First-principles data

GeSe2 [Ibam]; r2SCAN+D4; volume: 29.6 Å3/atom
Hg2WO4 [Pc], (011) surface; DFT-r2SCAN; surface energy: 0.59 J m⁻²
ScSi [Pnma], spin-orbit: if heavy; phonons alone in r2SCAN, at 300 K; phonon contribution to the electrical resistivity at 300 K: 18.74 micro-ohm cm; electron λ_mfp (300 K, r2SCAN, any SOC correction applied): 9.6 nm [expt.: ScSi (Cmcm): resistivity = 30 μΩ cm (293 K)]
ScMo2C2H [P-3m1]; DFT-r2SCAN; E_f: -0.42 eV atom⁻¹
Na2LiMgB6C6 [R3]; DFT-r2SCAN; G: 85 GPa; Young's modulus (Y): 213 GPa
LiGaTiGeO6 [P1]; DFT-r2SCAN; G: 49 GPa; Young's modulus (Y): 128 GPa
In2WN4 [Fd-3m]; DFT-r2SCAN; G: 93 GPa; Young's modulus (Y): 242 GPa
Cs4HgGa12Sb6P4 [I-43m], temperature: 300; Boltzmann equation in r2SCAN; average phonon linewidth-to-frequency ratio at 300 K from the Boltzmann transport equation with r2SCAN: 0.98 %
BaSi2 [I41/amd]; DFT-r2SCAN; volume: 25.8 Å3/atom [expt.: BaSi2 (P-3m1): volume = 25.20 Å³/atom (diffraction)]
RbTaS2 [P63/mmc]; DFT-r2SCAN; bulk modulus: 80 GPa
ilmenite-type LiNbO3 [R-3]; r2SCANh; calculated minimum direct energy gap: 5.33 eV; calculated band-gap energy (incl. SOC): 5.33 eV; mass per unit volume: 4.44 g/cm^3; energy above the convex hull of competing phases: 33 meV/atom [expt.: LiNbO3 (R3c): smallest direct gap = 3.9 eV (single crystal, 298 K, direct transition), band gap = 4.0 eV (approximate value); LiNbO3 (trigonal 3m, R3c): density = 4.64 g/cm³ (single crystal)]
Cu3Nb2O8 [P-1]; Boltzmann equation in the hybrid HSE06 (remark: without scattering by spins); max-to-min anisotropy ratio of the phonon thermal conductivity at 300 K from HSE06 BTE calculations: 2.79; lowest principal lattice thermal conductivity (LTC) at 300 K from an HSE06 phonon BTE calculation: 3.21 W/(m K); directionally averaged HSE06 κ_L at 300 K: 6.6 W/(m K) [expt.: thermal conductivity = 6.1 W/(m K) (polycrystal, 95% dense, 295 K, xenon flash)]
NaTaO3 [R-3c]; DD-r2SCANH with spin-orbit coupling; calculated electronic band gap: 4.87 eV [expt.: NaTaO3 (perovskite, Pnma): band gap = 4.0 eV (powder, diffuse reflectance)]
Ba3ZrSnO6 [R-3c]; r2SCAN with independent particles and HSE06's gap, where absorption reaches 1 per μm; photon energy at which the absorption coefficient reaches 1 μm⁻¹: 2.23 eV
SnGe2Si (0 0 1) surface [I-42d]; DFT-r2SCAN (remark: may be polar); surface energy: 1.01 J m⁻²
MgFe2PdO6 (0001) surface [R3]; r2SCAN+U (remark: may be polar); surface energy: 1.31 J m⁻²
TiTa4Al3 [I4/mcm]; a learned potential, Reuss's bound at 300 K, on a structure that the potential relaxed and DFT didn't; MLIP-predicted bulk modulus (Reuss average) at 300 K: 164.6 GPa
Sr3Pt3P8 [I-43m]; DFT-r2SCAN; net magnetization: 0.00 μ_B/atom
AgZnScTe3 [R3m]; r2SCAN with the gap of HSE06, with independent particles; highest principal refractive index n_max (1550 nm): 3.02
Cs2WO4 [Pnma]; DFT-r2SCAN; E_f: -2.38 eV atom⁻¹
Cs2NaPd3IrTe6 [R-3m]; r2SCAN+rVV10; bulk modulus: 35 GPa
CrS [P42/mmc], temperature: 300; Boltzmann equation in PET-OMat, on a structure that the potential relaxed and DFT didn't; coherence (tunnelling) conductivity normalised to total κ_L at 300 K (BTE, MLIP force constants): 0.86 %; proportion of heat-carrying phonon scattering due to 4-phonon interactions at 300 K (Peierls-Boltzmann equation, machine-learning force field): 15.3 %; Λ at κ_cum/κ_L = 0.5 (MLP-based phonon BTE, 300 K): 52.8 nm; phonon thermal conductivity along a at 300 K from the BTE with MLIP force constants: 21.48 W/(m K); bb component of the lattice thermal conductivity tensor at 300 K (BTE with MLIP force constants): 21.48 W/(m K); MLIP-based BTE lattice thermal conductivity along c at 300 K: 10.97 W/(m K)
FeScF5 [C2/c]; PBEsol, on the structure from r2SCAN+U; ε_∞ (PBEsol): 2.77
NaBi2 [Cmmm]; PBEsol with the coupling to phonons; Sommerfeld coefficient: 5.00 mJ/(mol K²)
Bi2Hg2TaO4F4 [P21/c]; r2SCAN+rVV10; mass per unit volume: 9.69 g/cm^3; energy above the convex hull of competing phases: 47 meV/atom; cohesive energy: 4.43 eV atom⁻¹; DOS(E_F): 0.04 per eV per atom
Ca3V2O8 [C2/m]; DFT-HSE06; calculated minimum direct energy gap: 5.30 eV [expt.: Ca3V2O8 (R3c): optical gap = 3.5 eV (fundamental absorption boundary, optical absorption)]
Cs2RbKHf2Mo2N8 [Pca21]; DFT-HSE06; calculated minimum direct energy gap: 2.99 eV; mass per unit volume: 5.46 g/cm^3
GaAlSe3 [P-3m1]; r2SCAN+rVV10; mass per unit volume: 4.76 g/cm^3; cohesive energy: 3.79 eV atom⁻¹
Ca2PbH [P4/nmm]; DFT (LDA); volume: 22.1 Å3/atom
KMgPO4 (1 0 0) surface [Pna21]; DFT-r2SCAN; IP: 5.36 eV
SrBi2O4 [C2/m]; DFT-r2SCAN; net magnetization: 0.00 μ_B/atom
CsNbWTe4 [Pbcm], temperature: 600, bands: hse06, carriers: holes, doping: 19; phonons at Γ and the response to a field (r2SCAN); static relative permittivity supplied to AMSET: 12.8; effective POP energy: 10 meV